Calculated properties

Within r2SCAN+SOC, HfTi2Sb(001) [#63] (3.9 Å film) is found to have a density of states within about 0.2 eV of the Fermi level of 1.623 states/eV per atom.

A neutral antimony antisite on the gallium site (Sb_Ga) in Pb3Ga3Ge2SbO14 [#150] (46-atom cell) was studied in HSE06, where its theoretical widest gap near the Fermi level equals 3.756 eV and its theoretical gap between filled and empty levels equals 3.756 eV.

Within BEEF-vdW, hcp elemental erbium is found to have a volume of 36 Å³/atom. Measurements on Er (P63/mmc) find a volume of 30.50 Å³/atom (43 K, diffraction).

Within HSE06, WCo(11-20) [#166] (8.0 Å film) is found to have a theoretical band gap of 0.0 eV.

Within PBEsol, a neutral native silicon interstitial (Si_i) in IrPtSi [#216] (48-atom cell) is found to have a density of states within about 0.4 eV of the Fermi level of 0.238 states/eV per atom.

A neutral missing hydrogen atom (v_H) (site 2 of 2) in K4H3F [#139] (32-atom cell, from the pure elements) was studied in HSE06 (remark: doubtful: it includes the strain energy of another functional's geometry), where its formation energy equals 1.2 eV.

A nickel-for-scandium substitution (Ni_Sc) (site 1 of 2) in Y3ScO6 [#148] (1 in 4) was studied in PBEsol+U, where its net spin moment of the cell equals 3 μB and its largest spin moment on one atom equals 2.113 μB.

Within r2SCAN, a selenium-for-nickel substitution (Se_Ni) (site 2 of 3) in Ba6Ni5O15 [#155] (1 in 5) is found to have a net spin moment of the cell of 4 μB and a largest spin moment on one atom of 1.596 μB.